Simulation summary

Formula, Space group, Case, measured, Theory, Remark, Result
LaPRu, #194, -, -, PBEsol, -, lowest optical phonon frequency at Γ (imaginary shown as negative) 80.30 cm-1
CaCd2Se4Zn, #160, pressure: 1 GPa, -, HSE06, -, calculated band gap 1.8 eV
Ta3Ru4Cu, Pmmm, +4.5% uniaxial strain along [001], -, LDA, -, density of states within about 0.2 eV of the Fermi energy 0.383 states/eV per atom
3R-molybdenum(IV) telluride, -, "+3% biaxial strain parallel to (0001), zero out-of-plane strain", MoTe2 (P63/mmc): band gap 0.85 eV (ionic gate spectroscopy), HSE06, -, calculated band gap 0.9 eV
MgYPdRh, F-43m, -, -, LDA, without LO-TO splitting, highest optical phonon frequency at Γ 259 cm-1
Ca3GeO, #74, -, Ca3GeO (Pm-3m): volume 21.14 Å³/atom (diffraction), r²SCAN, -, V/N 21 Å³/atom
CuIn, #194, -, -, r²SCAN, without LO-TO splitting, highest optical phonon frequency at Γ 246 cm-1
Be3Hg2S6Zn, #156, biaxially strained by -1.2% in the (0001) plane, -, PBEsol, -, lowest optical phonon frequency at Γ (imaginary shown as negative) 12.55 cm-1
Co4NiPd3Si4, #121, using the Pt4NiPd3Si4 cell parameters, -, r²SCAN, -, magnetic moment per atom 0.5 μ_B/atom
KMg2Cd2As3, R-3m, -, -, HSE06, -, calculated minimum direct band gap 0.889 eV
La2PAs, R-3m, -, -, LDA, -, density of states within about 0.2 eV of the Fermi energy 0.134 states/eV per atom
CaPb2S3SrTe, #6, -, -, PBEsol, -, ΔE_f -1.2 eV/atom